Relaxed structures from a DFT study of interstitial Pd in LaAlO3 (R-3c)

They can include metastable forms and reference structures, such as a clean host or a free molecule. Learned potentials proposed many of the starting structures, and made any amorphous part.

A periodic cell (Al40La40O120Pd), relaxed in r2SCAN:
201
Lattice="-2.6844 -4.6495 13.1107 8.0532 7.7492 8.7405 -13.4219 1.5498 4.3702" pbc="T T T"
O 1.411 2.432 3.242
La -5.363 0.002 3.283
La 0.007 0.008 3.296
O -1.263 2.192 3.28
O -2.765 -0.024 3.355
Al -2.678 1.543 4.374
Al -13.371 1.568 4.392
Al -8.052 1.55 4.371
O -2.563 3.104 5.432
La -0.003 3.095 5.446
O 2.776 3.122 5.401
La -2.671 -1.54 5.469
O -6.798 0.656 5.483
O -1.411 0.669 5.502
O -9.472 0.911 5.46
O -4.109 0.912 5.464
O 1.262 0.91 5.459
O -7.91 3.106 5.451
La -5.373 3.093 5.46
Al 2.658 4.66 6.525
Al -10.729 0.007 6.567
Al -5.374 0.003 6.554
Al 0.01 0.005 6.567
O 4.093 3.755 7.483
O -6.633 -0.907 7.646
O -1.267 -0.911 7.649
O -9.31 -0.641 7.637
O -3.949 -0.65 7.634
La -2.698 1.544 7.639
La -8.052 1.556 7.647
O -9.315 3.738 7.647
O -3.952 3.736 7.647
O -6.627 3.994 7.627
O -1.29 3.966 7.61
O -10.863 1.546 7.671
O -5.515 1.541 7.657
O -0.138 1.537 7.665
O 1.393 3.768 7.673
Al -8.059 -1.54 8.737
Al -2.689 -1.535 8.738
Al -10.742 3.106 8.737
Al -5.373 3.098 8.736
Al -0.065 3.073 8.712
Pd 4.092 5.428 8.819
O -1.417 -2.438 9.839
O -4.104 -2.158 9.833
La -10.731 0.018 9.841
O -7.919 0.021 9.814
La -5.38 0.018 9.827
O -2.539 0.002 9.823
La -0.006 -0.009 9.83
O -4.115 2.197 9.842
O -1.448 2.427 9.812
O -6.791 2.458 9.827
La -8.063 4.646 9.83
O -5.226 4.643 9.822
La -2.68 4.642 9.827
O -0.023 4.64 9.844
O 1.258 7.066 9.828
O 6.654 7.074 9.814
O -13.246 -0.003 9.864
O -9.474 2.236 9.865
O 1.23 2.212 9.879
O -1.432 6.879 9.85
O 3.954 7.154 10.021
La 2.301 4.415 10.121
Al -5.377 -3.036 10.898
Al -8.047 1.548 10.93
Al -2.699 1.537 10.915
Al -5.316 6.165 10.906
Al -0.058 6.232 10.943
Al 5.416 6.199 10.986
O -3.923 -3.766 11.968
O -5.505 -1.56 12.029
O -0.148 -1.555 12.023
La -13.405 -1.536 12.002
O -10.909 -1.531 12.012
La -8.06 -1.545 12.022
La -2.682 -1.545 12.017
O -9.318 0.637 12.015
O -3.947 0.638 12.014
O 1.418 0.609 12.015
O -12.005 0.913 12.025
O -6.618 0.876 12.001
O -1.27 0.885 12.008
La -10.714 3.125 12.013
La -5.372 3.085 12.023
O -2.804 3.087 12.02
O -6.63 5.322 12.016
O -1.291 5.318 12.044
O 4.079 5.291 12.014
O -3.939 5.52 12
O -5.366 7.756 11.999
La -2.691 7.757 12.019
O -0.142 7.754 12.027
O -8.149 3.045 12.053
O 2.509 3.043 12.097
La -0.108 3.059 12.098
O 1.359 5.523 12.055
Al -10.746 0.014 13.109
Al -5.362 -0.015 13.11
Al 0.002 -0.018 13.111
Al -8.01 4.597 13.13
Al -2.693 4.651 13.117
Al 2.687 4.651 13.167
O -7.983 -3.032 14.145
La -10.73 -3.092 14.194
La -5.395 -3.126 14.203
O -2.55 -3.094 14.185
O -9.494 -0.867 14.225
O -4.099 -0.917 14.192
O -12.163 -0.641 14.201
O -6.788 -0.641 14.204
O -1.419 -0.645 14.199
La -8.051 1.532 14.195
O -5.188 1.52 14.212
La -2.704 1.533 14.217
La 2.682 1.537 14.192
O -10.608 1.562 14.188
O 0.144 1.559 14.177
O -6.754 3.64 14.165
O -1.414 3.746 14.202
O 3.956 3.758 14.216
O -9.475 3.989 14.225
O -4.092 3.989 14.2
O 1.265 4.018 14.234
La -5.328 6.2 14.218
O -2.547 6.203 14.211
La -0.013 6.206 14.217
O 2.828 6.212 14.197
O -4.081 8.427 14.232
O -7.657 6.015 14.437
Al -8.063 -1.551 15.287
Al -2.695 -1.557 15.281
Al -13.41 -1.54 15.302
Al -10.731 3.039 15.317
Al -5.364 3.082 15.292
Al -0.003 3.1 15.306
O -6.636 -2.248 16.347
O -9.318 -2.458 16.391
O -14.666 -2.432 16.402
O -11.995 -2.201 16.376
La -10.73 -0.02 16.392
O -8.186 -0.026 16.406
La -5.377 -0.02 16.377
O -2.856 0 16.36
La -0.016 -0.011 16.388
O -6.626 2.176 16.392
O -1.272 2.19 16.376
O -9.318 2.418 16.386
O 1.413 2.441 16.363
O -3.949 2.464 16.392
La -8.044 4.637 16.391
O 5.22 4.636 16.411
O -5.524 4.653 16.377
La -2.685 4.651 16.395
O -0.16 4.652 16.391
La 2.683 4.66 16.387
O -3.938 6.846 16.404
O -6.608 7.159 16.467
Al 2.681 1.547 17.404
Al -8.048 1.537 17.481
Al -2.691 1.541 17.469
Al -5.361 6.205 17.491
O -1.439 0.596 18.507
O 2.859 3.161 18.476
La -13.413 -1.547 18.579
O -12.16 0.646 18.583
O -6.797 0.64 18.583
O -9.475 0.904 18.57
O -4.114 0.9 18.556
O 1.295 0.916 18.568
O -7.893 3.093 18.567
La -5.37 3.095 18.561
O -2.531 3.092 18.578
La -0.015 3.105 18.572
O -4.103 5.282 18.567
O 1.263 5.328 18.57
O -6.779 5.556 18.585
O -1.428 5.569 18.567
Al -8.052 4.646 19.65
Al -10.736 -0.005 19.663
Al -5.378 -0.009 19.651
Al -2.69 4.659 19.664
La 3.037 1.783 20.427
O -0.354 1.691 20.554
La -8.041 1.541 20.74
La -2.713 1.55 20.736
O -9.32 3.727 20.715
O 1.42 3.757 20.726
O -10.886 1.537 20.753
O -5.505 1.543 20.75
O -3.962 3.756 20.756
O -6.64 3.999 20.756
O -1.298 4.074 20.776
Al -5.36 3.096 21.842
Al -0.036 3.134 21.829
O -9.414 2.22 22.891
O -6.764 2.43 22.917
La -7.945 4.688 22.86
O -5.251 4.661 22.937

A periodic cell (Al40La40O120Pd, charge +1, atomic moments summing to 1 μB), relaxed in r2SCAN:
201
Lattice="-2.6844 -4.6495 13.1107 8.0532 7.7492 8.7405 -13.4219 1.5498 4.3702" pbc="T T T"
O 1.424 2.409 3.226
La -5.369 0.001 3.298
La 0.014 0.004 3.293
O -1.253 2.178 3.278
O -2.765 -0.037 3.356
Al -8.05 1.547 4.375
Al -2.679 1.544 4.371
O -2.566 3.117 5.417
La -0.011 3.089 5.446
O 2.77 3.128 5.384
La -2.67 -1.542 5.474
O -6.799 0.661 5.494
O -1.419 0.685 5.514
O -9.476 0.915 5.464
O -4.114 0.917 5.459
O 1.257 0.915 5.462
La -5.366 3.096 5.464
Al 2.655 4.622 6.5
Al -10.733 0.001 6.567
Al -5.372 0 6.557
Al 0.005 0 6.562
O 4.098 3.752 7.486
O -6.629 -0.919 7.649
O -1.261 -0.924 7.645
O -9.309 -0.671 7.619
O -3.94 -0.664 7.616
La -8.05 1.545 7.646
La -2.695 1.541 7.64
O -3.941 3.728 7.647
O -6.619 3.982 7.616
O -1.272 3.955 7.599
O -10.853 1.525 7.692
O -5.501 1.529 7.672
O -0.124 1.515 7.686
O -9.304 3.725 7.65
O 1.405 3.744 7.675
Al -8.059 -1.548 8.741
Al -2.686 -1.537 8.737
Al -10.739 3.098 8.738
Al -5.368 3.096 8.735
Al -0.061 3.063 8.716
Pd 4.029 5.42 8.741
O -4.109 -2.152 9.827
O -13.28 0.016 9.817
La -10.73 0.008 9.836
O -7.93 0.027 9.798
La -5.379 0.018 9.824
O -2.547 0.012 9.807
La -0.008 -0.018 9.833
O -1.453 2.439 9.816
O -6.795 2.463 9.826
La -8.048 4.641 9.812
La -2.681 4.641 9.829
O -0.018 4.649 9.833
O -5.234 4.651 9.804
O 1.261 7.078 9.84
O 6.652 7.096 9.804
O -1.416 -2.425 9.854
O -9.479 2.246 9.886
O -4.121 2.209 9.862
O 1.219 2.214 9.904
O -1.426 6.89 9.865
O 3.959 7.09 9.993
La 2.283 4.386 10.171
Al -5.369 -3.033 10.9
Al -8.048 1.544 10.928
Al -2.697 1.535 10.915
Al -5.307 6.16 10.9
Al -0.058 6.232 10.951
Al 5.403 6.219 10.979
O -3.899 -3.771 11.945
O -10.878 -1.565 12.044
O -0.134 -1.568 12.042
La -13.393 -1.538 11.995
La -8.057 -1.538 12.015
La -2.672 -1.539 12.015
O -9.314 0.627 12.017
O -3.941 0.632 12.016
O 1.429 0.596 12.023
O -11.999 0.873 11.994
O -6.616 0.854 11.978
O -1.264 0.868 11.995
La -10.726 3.099 12.017
La -5.367 3.082 12.018
O -2.796 3.071 12.043
O -6.626 5.313 12.01
O -1.289 5.305 12.043
O 4.076 5.278 12.013
O -3.939 5.502 11.985
O -5.347 7.743 12.016
O -0.132 7.74 12.046
La -2.685 7.751 12.023
O -5.486 -1.574 12.051
O -8.134 3.028 12.077
La -0.126 3.048 12.116
O 2.514 3.029 12.118
O 1.355 5.51 12.06
Al -10.74 0.001 13.112
Al -5.362 -0.009 13.107
Al 0.006 -0.02 13.113
Al -8.021 4.582 13.11
Al -2.698 4.652 13.12
Al 2.684 4.65 13.182
O -7.968 -3.035 14.142
La -10.737 -3.089 14.202
La -5.376 -3.107 14.2
O -2.556 -3.073 14.164
O -9.487 -0.861 14.243
O -4.103 -0.881 14.225
O -12.161 -0.64 14.203
O -6.789 -0.634 14.203
O -1.42 -0.633 14.204
La -8.046 1.531 14.204
La -2.709 1.53 14.224
La 2.687 1.534 14.201
O -10.618 1.567 14.168
O -5.225 1.557 14.176
O 0.138 1.567 14.169
O -6.778 3.731 14.218
O -1.424 3.759 14.228
O 3.953 3.77 14.23
O -9.489 3.997 14.225
O -4.108 4.008 14.201
O 1.261 4.021 14.245
La -5.343 6.202 14.209
O -2.569 6.215 14.191
La -0.017 6.202 14.22
O 2.823 6.22 14.187
O -7.82 6.135 14.282
O -4.092 8.436 14.251
Al -8.055 -1.552 15.293
Al -2.686 -1.557 15.288
Al -13.405 -1.542 15.305
Al -10.733 3.025 15.32
Al -5.367 3.091 15.294
Al 0 3.096 15.316
O -6.623 -2.255 16.333
O -9.308 -2.471 16.393
O -14.65 -2.446 16.403
O -11.982 -2.216 16.358
La -10.724 -0.024 16.396
O -8.172 -0.035 16.422
La -5.371 -0.018 16.383
O -2.823 -0.023 16.402
La -0.01 -0.016 16.377
O -6.622 2.169 16.384
O -1.26 2.172 16.384
O -9.309 2.409 16.367
O -3.941 2.437 16.367
O 1.42 2.423 16.36
La -8.049 4.643 16.387
O -5.512 4.633 16.404
La -2.685 4.648 16.398
O -0.149 4.628 16.424
O 5.235 4.625 16.421
La 2.686 4.659 16.39
O -3.943 6.832 16.395
O -6.617 7.094 16.388
Al 2.688 1.542 17.407
Al -16.04 -3.07 17.505
Al -8.043 1.54 17.479
Al -2.684 1.543 17.477
Al -5.365 6.198 17.483
O -10.601 -1.536 18.548
O -7.9 3.114 18.535
O 2.859 3.163 18.473
La -13.406 -1.547 18.582
O -1.432 0.646 18.573
O -12.163 0.657 18.605
O -6.793 0.664 18.601
O -9.473 0.913 18.571
O -4.106 0.909 18.565
O 1.297 0.915 18.578
La -5.362 3.093 18.561
O -2.538 3.108 18.556
La -0.001 3.099 18.574
O -4.108 5.305 18.593
O 1.26 5.332 18.592
O -6.789 5.569 18.576
O -1.427 5.572 18.577
Al -8.049 4.645 19.645
Al -10.73 -0.007 19.663
Al -5.37 -0.008 19.653
Al -2.683 4.65 19.666
La 3.091 1.806 20.42
La -8.033 1.54 20.739
O -0.229 1.606 20.679
O -9.31 3.72 20.716
O 1.44 3.744 20.735
O -6.625 3.982 20.732
O -1.271 4.009 20.742
O -10.873 1.522 20.774
O -5.48 1.526 20.77
La -2.705 1.54 20.753
O -3.942 3.734 20.759
Al -5.351 3.09 21.841
Al -0.029 3.16 21.851
La -7.923 4.694 22.844
O -9.405 2.231 22.9
O -6.761 2.437 22.917
O -5.254 4.671 22.916

A periodic cell (Al16La16O48Pd, charge +2), relaxed in r2SCAN with forces of up to 0.20 eV/Å left:
81
Lattice="-5.3688 3.0997 8.7405 -5.3688 -3.0997 -8.7405 0 -6.1993 8.7405" pbc="T T T"
La -5.369 -3.098 -5.481
O -4.123 -2.265 -3.367
O -5.441 -4.611 -3.327
O -6.817 -2.339 -3.142
Al -5.383 -3.109 -2.191
O -3.959 -3.898 -1.241
La -2.777 -1.491 -1.193
La -5.367 -6.188 -1.101
O -5.296 -1.565 -1.057
La -8.056 -1.53 -1.105
O -6.612 -3.918 -1.013
Al -8.009 -4.659 -0.06
Al -5.371 -9.222 -0.025
Al -2.743 -4.67 -0.027
O -4.126 -5.363 1.008
O -8.041 -3.024 0.992
O -2.813 -3.032 1.001
O -6.809 -0.714 1.008
O -1.497 -0.682 0.956
O -5.443 -7.712 1.056
La -5.371 -3.09 1.091
O -6.793 -5.407 1.241
O -9.517 -0.77 1.192
O -4.152 -0.735 1.239
Al -5.309 -6.222 2.16
Pd -9.395 -3.863 2.182
Al -8.017 -1.478 2.177
Al -2.742 -1.505 2.204
O -3.899 -6.989 3.127
O -1.26 -2.318 3.126
O -6.618 -2.359 3.167
La -2.675 -4.637 3.267
O -7.986 -0.025 3.311
La -5.376 0.015 3.277
O -2.609 -0.015 3.309
O -6.556 -7.044 3.409
O -5.24 -4.693 3.36
O -3.928 -2.364 3.355
O -9.314 -2.301 3.386
La -7.611 -4.902 3.606
Al -5.311 -3.056 4.391
Al -0.041 -3.066 4.422
Al -2.684 1.495 4.388
O -2.754 -6.161 5.42
O -1.438 -3.808 5.375
O -5.421 -1.497 5.397
O -4.124 0.823 5.357
O -8.088 -6.217 5.509
O -6.73 -3.808 5.483
La -8.036 -1.542 5.476
La -2.687 -1.537 5.466
O -6.811 0.798 5.547
La -5.276 -6.234 5.56
O -9.462 -3.867 5.573
O -4.093 -3.828 5.601
Al -5.366 0.012 6.481
Al -8.054 -4.639 6.624
Al -2.669 -4.615 6.552
O -1.236 -5.386 7.504
O -3.958 -0.759 7.533
O -6.611 -5.425 7.56
La -5.385 -3.088 7.625
O -6.692 -0.818 7.621
O -5.336 1.59 7.594
O -3.928 -5.46 7.729
O -9.298 -5.45 7.746
O -8.001 -3.13 7.708
O -2.612 -3.114 7.69
Al -5.375 -6.181 8.763
La -5.812 0.277 9.501
O -4.105 -2.323 9.716
La -8.043 -4.64 9.828
O -5.434 -4.6 9.792
La -2.681 -4.629 9.839
O -6.803 -2.267 9.934
Al -5.403 -3.146 10.925
O -3.902 -3.856 11.908
O -6.609 -3.911 12.095
O -5.378 -1.601 12.113
Al -8.042 -4.644 13.081
La -5.365 -3.098 14.207

A periodic cell (Al16La16O48Pd), relaxed in r2SCAN with forces of up to 0.19 eV/Å left:
81
Lattice="-5.3688 3.0997 8.7405 -5.3688 -3.0997 -8.7405 0 -6.1993 8.7405" pbc="T T T"
La -5.272 -3.05 -5.512
O -5.268 -4.57 -3.38
O -4.064 -2.209 -3.28
O -6.711 -2.271 -3.208
Al -5.301 -3.079 -2.154
O -3.933 -3.886 -1.172
La -5.354 -6.212 -1.096
O -6.613 -3.979 -1.089
La -8.041 -1.577 -1.084
La -2.648 -1.544 -1.087
O -5.354 -1.62 -0.998
Al -7.999 -4.66 0.044
Al -2.716 -4.629 0.035
Al -5.345 -0.063 0.026
O -5.365 -7.688 1.001
O -2.652 -3.057 1.031
O -8.033 -3.044 1.026
O -4.096 -5.308 1.099
La -5.366 -3.117 1.117
O -6.78 -0.696 1.088
O -1.397 -0.683 1.053
O -4.085 -0.8 1.191
O -9.451 -0.748 1.219
O -6.755 -5.326 1.272
Al -2.662 -1.56 2.134
Al -5.361 -6.173 2.193
Al -8.022 -1.587 2.196
O -6.622 -2.416 3.135
O -3.935 -7.017 3.175
O -1.217 -2.303 3.169
O -6.603 -7.061 3.3
La -8.013 -4.639 3.285
La -2.686 -4.641 3.323
O -9.287 -2.453 3.293
O -3.915 -2.4 3.319
La -5.351 -0.01 3.269
O -2.632 0.01 3.272
O -5.355 -4.713 3.365
O -8.019 -0.077 3.382
Al -8.032 -7.695 4.357
Al -10.676 -3.134 4.358
Al -5.367 -3.098 4.368
Al -8.015 1.552 4.404
O -5.606 -1.363 5.205
La -2.295 -1.348 5.169
O -2.643 -6.158 5.38
O -8.027 -6.146 5.385
O -4.077 -4.098 5.413
O -1.379 -3.764 5.446
O -4.052 0.848 5.432
La -5.338 -6.195 5.47
O -6.773 -3.78 5.488
La -8.026 -1.547 5.475
O -9.454 -3.886 5.56
O -6.772 0.856 5.625
Al -8.086 -4.693 6.542
Al -5.367 0 6.55
Al -2.621 -4.701 6.577
Pd -3.943 -2.39 6.619
O -1.223 -5.549 7.485
O -6.667 -5.494 7.591
O -9.31 -5.567 7.67
O -3.942 -5.528 7.688
O -6.643 -0.906 7.681
O -3.936 -0.582 7.703
O -5.357 1.474 7.748
O -8.128 -3.198 7.769
La -5.753 -3.301 7.946
O -2.352 -3.333 7.961
Al -5.363 3.074 8.721
O -5.376 -4.667 9.843
O -4.09 -2.256 9.814
La -5.329 -0.026 9.808
La -8.115 -4.714 9.902
La -2.67 -4.66 9.863
O -6.797 -2.357 9.955
Al -5.349 -3.105 10.986
O -3.931 -3.863 11.941
O -6.618 -3.99 12.062
O -5.37 -1.606 12.093
La -5.355 -3.14 14.203

A periodic cell (Al16La16O48Pd), relaxed in r2SCAN with forces of up to 0.25 eV/Å left:
81
Lattice="-5.3688 3.0997 8.7405 -5.3688 -3.0997 -8.7405 0 -6.1993 8.7405" pbc="T T T"
La -5.367 -3.051 -5.476
O -4.098 -2.236 -3.349
O -5.267 -4.666 -3.219
O -6.768 -2.428 -3.23
Al -5.303 -3.051 -2.175
O -3.9 -3.723 -1.129
La -8.029 -1.516 -1.127
O -5.431 -1.505 -1.129
La -2.636 -1.539 -1.144
La -5.287 -6.209 -1.044
O -6.565 -3.945 -0.991
Al -8.027 -4.633 0.068
O -1.351 -0.691 0.912
O -2.477 -3.068 1.027
O -6.778 -0.673 1.027
O -5.247 -7.737 1.103
O -6.783 -5.545 1.115
O -4.099 -5.29 1.07
O -7.961 -3.11 1.139
La -5.368 -3.067 1.088
O -9.448 -0.88 1.072
O -4.043 -0.874 1.071
Al -2.519 -1.515 1.987
Al -5.382 -6.168 2.217
Al -8.065 -1.544 2.17
O -4.117 -2.936 3.049
O -2.464 0.241 3.027
La -5.691 0.241 3.11
O -1.221 -2.173 3.197
O -8.141 0.094 3.195
O -3.941 -6.813 3.257
La -2.624 -4.653 3.261
La -8.056 -4.642 3.297
O -9.303 -2.34 3.337
O -6.661 -2.169 3.279
O -6.578 -7.03 3.362
O -5.663 -4.727 3.353
Pd -3.799 -1.131 3.923
Al -8.025 -7.725 4.346
Al -10.706 -3.076 4.34
Al -2.726 -7.691 4.371
Al -5.426 -3.176 4.37
La -5.389 -6.183 5.439
O -1.391 -3.818 5.392
O -6.785 0.687 5.426
O -4.087 0.945 5.422
O -7.955 -6.196 5.486
O -2.587 -6.217 5.502
O -9.472 -3.978 5.476
O -4.115 -4.003 5.498
O -6.823 -3.767 5.452
La -8.008 -1.544 5.456
O -5.363 -1.63 5.568
La -2.375 -1.628 5.817
Al -2.674 -4.668 6.545
Al -8.038 -4.632 6.542
Al -5.324 0.007 6.503
O -6.614 -5.288 7.621
O -1.205 -5.275 7.59
O -8.151 -3.062 7.639
La -5.357 -3.081 7.611
O -3.889 -0.638 7.635
O -5.406 1.589 7.56
O -9.279 -5.47 7.691
O -3.905 -5.484 7.702
O -2.728 -3.091 7.659
O -6.592 -0.828 7.662
Al -10.699 -6.186 8.696
Al -5.332 -6.181 8.706
Al -8.018 -1.498 8.725
La -8.082 -4.582 9.785
O -5.295 -4.629 9.834
La -2.67 -4.616 9.803
O -6.77 -2.412 9.813
O -4.093 -2.226 9.766
La -5.325 0.021 9.774
Al -5.344 -3.03 10.888
O -5.414 -1.477 11.945
O -6.67 -3.82 12.046
O -3.955 -3.728 11.984
La -5.338 -3.081 14.196

A periodic cell (Al16La16O48Pd), relaxed in r2SCAN with forces of up to 0.16 eV/Å left:
81
Lattice="-5.3688 3.0997 8.7405 -5.3688 -3.0997 -8.7405 0 -6.1993 8.7405" pbc="T T T"
La -5.302 -3.115 -5.465
Al -8.003 -1.554 -4.371
O -5.192 -4.609 -3.364
O -6.704 -2.378 -3.295
O -4.02 -2.196 -3.198
Al -5.343 -3.112 -2.246
La -5.339 -6.296 -1.158
O -6.689 -4.076 -1.216
O -3.984 -3.892 -1.121
La -2.668 -1.555 -1.103
La -8.014 -1.543 -1.08
O -5.487 -1.645 -1.028
Al -10.686 -0.018 0.01
La -5.462 -3.515 0.772
O -3.721 -0.598 0.835
O -5.183 -7.71 1.005
O -6.705 -5.526 1.045
O -7.909 -3.086 0.993
O -2.505 -3.039 1.031
O -9.34 -0.812 1.076
O -6.766 -0.585 1.109
O -3.972 -5.376 1.16
O -1.208 -0.637 1.201
Al -5.34 -6.254 2.201
Pd -4.897 -1.698 2.222
Al -7.991 -1.556 2.184
Al -2.484 -1.52 2.158
O -6.685 -7.126 3.182
O -9.344 -2.46 3.185
O -1.197 -2.252 3.242
O -4.018 -6.97 3.302
O -5.486 -4.724 3.332
La -2.636 -4.692 3.264
La -8.022 -4.633 3.291
O -2.783 -0.055 3.33
O -6.801 -2.378 3.395
O -8.128 -0.032 3.364
La -5.416 0.351 3.512
O -3.694 -2.668 3.602
Al -10.704 -3.086 4.345
Al -2.712 -7.723 4.393
Al -5.349 -3.149 4.43
O -7.899 -6.161 5.392
O -2.543 -6.141 5.392
La -2.684 -1.552 5.447
O -5.26 -1.493 5.411
La -5.356 -6.19 5.486
O -9.407 -3.924 5.464
O -1.358 -3.747 5.52
La -8.009 -1.573 5.457
O -6.713 0.796 5.492
O -4.024 0.918 5.549
O -4.139 -3.984 5.583
O -6.728 -3.77 5.552
Al -8.018 -4.666 6.554
Al -2.711 -4.665 6.557
Al -5.349 -0.012 6.597
O -4.04 -5.574 7.511
O -9.37 -5.561 7.551
O -6.682 -5.411 7.649
O -1.306 -5.407 7.646
La -5.357 -3.141 7.636
O -6.689 -0.903 7.567
O -8.151 -3.174 7.716
O -2.813 -3.186 7.723
O -3.999 -0.763 7.652
O -5.454 1.488 7.734
Al -5.33 -6.202 8.727
Al -7.996 -1.563 8.732
Al -2.725 -1.606 8.708
La -8.013 -4.657 9.821
La -2.656 -4.66 9.829
O -5.223 -4.591 9.778
O -6.674 -2.339 9.808
La -5.303 0.011 9.84
O -4.002 -2.201 9.921
Al -5.337 -3.058 10.904
O -6.73 -3.907 11.948
O -4.011 -3.822 12.056
O -5.457 -1.588 12.084
La -5.356 -3.045 14.232

A periodic cell (Al16La16O48Pd, charge +1, atomic moments summing to 1 μB), relaxed in r2SCAN with forces of up to 0.20 eV/Å left:
81
Lattice="-5.3688 3.0997 8.7405 -5.3688 -3.0997 -8.7405 0 -6.1993 8.7405" pbc="T T T"
La -5.366 -3.125 -5.489
O -5.275 -4.618 -3.376
O -6.657 -2.303 -3.322
O -3.987 -2.288 -3.143
Al -5.428 -3.164 -2.22
O -6.791 -4.004 -1.247
La -5.383 -6.25 -1.105
La -8.085 -1.574 -1.107
O -4.138 -3.98 -1.022
O -5.515 -1.672 -0.973
La -3.113 -1.813 -0.795
Al -10.711 -0.011 0.027
Al -5.431 0.001 0.009
O -5.256 -7.72 1.003
O -6.664 -5.411 1.044
O -7.973 -3.065 0.988
O -9.333 -0.727 1.05
O -2.634 -3.133 1.093
O -4.033 -0.761 1.123
O -3.977 -5.399 1.214
La -5.461 -3.182 1.164
O -6.679 -0.704 1.221
O -1.308 -0.748 1.193
Al -5.36 -6.256 2.173
Al -8.074 -1.552 2.168
Al -2.684 -1.578 2.238
O -6.749 -7.106 3.126
O -9.463 -2.406 3.121
La -7.975 -4.622 3.174
O -4.095 -2.435 3.167
O -4.093 -7.076 3.286
O -5.46 -4.742 3.349
La -2.684 -4.668 3.259
O -6.773 -2.399 3.3
O -1.406 -2.384 3.323
O -8.178 -0.087 3.334
La -5.367 -0.025 3.273
O -2.766 -0.099 3.365
Al -0.003 -3.068 4.334
Al -8.088 1.501 4.312
Al -2.634 1.49 4.333
Al -5.361 -3.123 4.382
O -7.916 -6.137 5.314
O -2.747 -6.1 5.263
O -6.672 0.604 5.292
La -5.346 -6.232 5.448
O -9.289 -3.828 5.356
O -3.973 -3.837 5.425
La -8.05 -1.561 5.446
O -5.262 -1.533 5.378
La -2.697 -1.595 5.453
O -3.97 0.847 5.547
O -1.261 -3.851 5.554
O -6.634 -3.807 5.589
Al -2.717 -4.637 6.542
Al -5.347 -0.074 6.537
Pd -6.713 2.293 6.539
Al -8.002 -4.645 6.559
O -4.097 -5.556 7.532
O -9.449 -5.517 7.478
O -6.799 -0.863 7.528
La -5.362 -3.115 7.63
O -4.085 -0.871 7.649
O -6.779 -5.508 7.667
O -8.157 -3.19 7.712
O -2.799 -3.178 7.702
O -1.394 -5.318 7.789
O -5.313 1.389 7.817
Al -8.061 -1.641 8.745
Al -2.702 -1.586 8.696
O -5.298 -4.611 9.717
La -8.067 -4.681 9.826
La -2.694 -4.684 9.811
O -6.663 -2.328 9.762
La -5.379 -0.043 9.819
O -3.97 -2.272 9.909
Al -5.377 -3.13 10.842
O -6.751 -3.964 11.889
O -4.026 -3.944 11.955
O -5.431 -1.576 11.987
La -4.949 -2.895 13.873

A periodic cell (Al16La16O48Pd, charge +2), relaxed in HSE06 with forces of up to 0.13 eV/Å left:
81
Lattice="-5.3688 3.0997 8.7405 -5.3688 -3.0997 -8.7405 0 -6.1993 8.7405" pbc="T T T"
La -5.366 -3.113 -5.462
Al -8.035 -1.573 -4.375
O -5.276 -4.589 -3.351
O -4.084 -2.155 -3.27
O -6.8 -2.381 -3.196
Al -5.404 -3.121 -2.241
La -2.251 -1.263 -1.454
O -3.941 -3.886 -1.201
La -5.365 -6.194 -1.091
O -6.625 -4.033 -1.052
La -8.069 -1.562 -1.09
O -5.504 -1.572 -1.063
Pd -4.027 -2.326 -0.001
O -5.285 -7.684 1.006
O -8.092 -3.06 1.045
O -1.43 -0.619 1.049
O -4.15 -5.265 1.106
O -2.551 -3.08 1.06
O -6.806 -0.644 1.102
O -6.873 -5.506 1.221
O -9.497 -0.805 1.183
O -4.113 -0.767 1.198
La -5.803 -3.39 1.452
Al -5.373 -6.268 2.21
Al -8.115 -1.514 2.207
Al -2.65 -1.532 2.238
O -3.937 -6.913 3.201
O -1.254 -2.272 3.193
O -6.612 -7.178 3.285
La -2.692 -4.647 3.266
O -9.342 -2.469 3.29
O -3.97 -2.498 3.268
O -6.704 -2.261 3.3
O -2.778 -0.063 3.348
O -8.171 -0.044 3.344
La -5.381 -0.009 3.293
La -8.17 -4.693 3.36
O -5.522 -4.735 3.403
Al -5.368 -3.104 4.441
Al -0.019 -3.079 4.372
O -2.532 -6.116 5.335
O -7.968 -6.144 5.384
La -8.042 -1.544 5.445
O -5.252 -1.508 5.393
O -6.719 0.709 5.437
O -4.081 0.915 5.447
La -5.362 -6.205 5.471
O -9.484 -3.931 5.532
O -4.118 -3.938 5.537
O -6.798 -3.707 5.506
O -1.443 -3.674 5.453
La -2.687 -1.54 5.458
Al -2.681 -4.584 6.528
Al -5.308 -0.039 6.53
Al -8.037 -4.642 6.578
O -1.181 -5.345 7.517
O -3.905 -5.587 7.631
O -6.608 -5.372 7.57
La -5.369 -3.1 7.646
O -6.618 -0.908 7.636
O -3.926 -0.748 7.554
O -9.265 -5.573 7.666
O -8.149 -3.156 7.732
O -2.77 -3.168 7.732
O -5.33 1.507 7.692
Al -5.401 -6.136 8.735
Al -8.022 -1.617 8.743
Al -2.745 -1.59 8.717
Al -10.678 -6.162 8.761
O -5.274 -4.596 9.746
La -2.689 -4.658 9.829
La -8.055 -4.65 9.833
O -4.157 -2.18 9.812
La -5.354 0.009 9.829
O -6.814 -2.38 9.909
Al -5.386 -3.11 10.901
O -3.939 -3.821 11.946
O -6.625 -4.046 11.972
O -5.455 -1.609 12.094
Al -8.055 -4.649 13.037
La -5.253 -3.059 14.118
